Calculated properties

According to r²SCAN, at 300 K with vibrations, Ag16InB15Se32 (space group I-4, No. 82) has a r2SCAN volume at 300 K including vibrational effects of 19.77 Å^3/atom.
According to r²SCAN, at 300 K with vibrations, ordered Hf0.5Zr0.5Rh (space group Cmcm, No. 63) has a r2SCAN volume at 300 K including vibrational effects of 17.95 Å^3/atom.
At the r²SCAN+rVV10, at 300 K with vibrations level, CuAu-ordered GaSb0.5As0.5 shows a r2SCAN volume at 300 K including vibrational effects of 25.58 Å^3/atom.
According to r²SCAN, at 300 K with vibrations, V4SiC2 (space group Cmcm) has a r2SCAN volume at 300 K including vibrational effects of 10.96 Å^3/atom.
According to r²SCAN, at 300 K with vibrations, MgZrN2 (space group I4_1/amd, No. 141) has a r2SCAN volume at 300 K including vibrational effects of 11.58 Å^3/atom.
When SrY2O4 (Pnma) is measured, the volume is 14.58 Å³/atom (diffraction). At the r²SCAN, at 300 K with vibrations level, CaFe2O4-type strontium yttrium oxide shows a r2SCAN volume at 300 K including vibrational effects of 14.80 Å^3/atom.
According to r²SCAN, at 300 K with vibrations, ErCu6Al6 (space group Immm, No. 71) has a r2SCAN volume at 300 K including vibrational effects of 14.35 Å^3/atom.
Experiment gives TiN (Fm-3m) a volume of 9.49 Å³/atom (diffraction). At the r²SCAN, at 300 K with vibrations level, osbornite (titanium mononitride) shows a r2SCAN volume at 300 K including vibrational effects of 9.58 Å^3/atom.
According to r²SCAN, at 300 K with vibrations, HgBeS2 (space group I-42d) has a r2SCAN volume at 300 K including vibrational effects of 19.43 Å^3/atom.
According to r²SCAN, at 300 K with vibrations, Ta7Cr (space group R-3m, No. 166) has a r2SCAN volume at 300 K including vibrational effects of 17.63 Å^3/atom.
At the r²SCAN+rVV10, at 300 K with vibrations level, Cs4PbCl6 (space group R-3c, No. 167) shows a r2SCAN volume at 300 K including vibrational effects of 38.18 Å^3/atom.
At the r²SCAN+rVV10, at 300 K with vibrations level, Ca4LaTe5 (space group I4/mmm) shows a r2SCAN volume at 300 K including vibrational effects of 32.76 Å^3/atom.
At the r²SCAN, at 300 K with vibrations level, Hf3GeN (space group Cmcm, No. 63) shows a r2SCAN volume at 300 K including vibrational effects of 16.25 Å^3/atom.
At the r²SCAN, at 300 K with vibrations level, MgGaO(BO3) (space group Pnma, No. 62) shows a r2SCAN volume at 300 K including vibrational effects of 9.51 Å^3/atom.
At the r²SCAN+rVV10, at 300 K with vibrations level, Hf2AsTe2 (space group R-3m, No. 166) shows a r2SCAN volume at 300 K including vibrational effects of 26.03 Å^3/atom.
Experiment gives TaGe2 (P6222) a volume of 15.79 Å³/atom (diffraction). According to r²SCAN, at 300 K with vibrations, tantalum digermanide (space group P6_222, No. 180) has a r2SCAN volume at 300 K including vibrational effects of 16.18 Å^3/atom.
According to r²SCAN+rVV10, at 300 K with vibrations, Cu2CdGeTe4 (space group I-42m) has a r2SCAN volume at 300 K including vibrational effects of 28.43 Å^3/atom.
At the r²SCAN, at 300 K with vibrations level, LaPt4B (space group P6/mmm, No. 191) shows a r2SCAN volume at 300 K including vibrational effects of 16.90 Å^3/atom.
In the lab, InBO3 (R-3c) shows a volume of 10.36 Å³/atom (296 K, diffraction). According to r²SCAN, at 300 K with vibrations, calcite-type indium orthoborate has a r2SCAN volume at 300 K including vibrational effects of 10.59 Å^3/atom.
According to r²SCAN+rVV10, at 300 K with vibrations, cubic Laves phase lanthanum dialuminide has a r2SCAN volume at 300 K including vibrational effects of 22.49 Å^3/atom.
According to r²SCAN, at 300 K with vibrations, Sc2PtSi3 (space group Fmmm, No. 69) has a r2SCAN volume at 300 K including vibrational effects of 17.54 Å^3/atom.
Experimentally, Ba3(AsO4)2 (R-3m) has a volume of 15.63 Å³/atom (diffraction). At the r²SCAN, at 300 K with vibrations level, Ba3(AsO4)2 (space group R-3m) shows a r2SCAN volume at 300 K including vibrational effects of 16.09 Å^3/atom.
Experimentally, Sr2ZnGe2O7 (P-421m) has a volume of 14.75 Å³/atom (diffraction). According to r²SCAN, at 300 K with vibrations, Sr2ZnGe2O7 (space group P-421m) has a r2SCAN volume at 300 K including vibrational effects of 14.96 Å^3/atom.
In experiments on TaC (Fm-3m), the volume is 11.04 Å³/atom (diffraction). At the r²SCAN, at 300 K with vibrations level, rock salt tantalum monocarbide (space group Fm-3m, No. 225) shows a r2SCAN volume at 300 K including vibrational effects of 11.20 Å^3/atom.
According to r²SCAN, at 300 K with vibrations, CaZrNi2As2 (space group P-3m1, No. 164) has a r2SCAN volume at 300 K including vibrational effects of 17.70 Å^3/atom.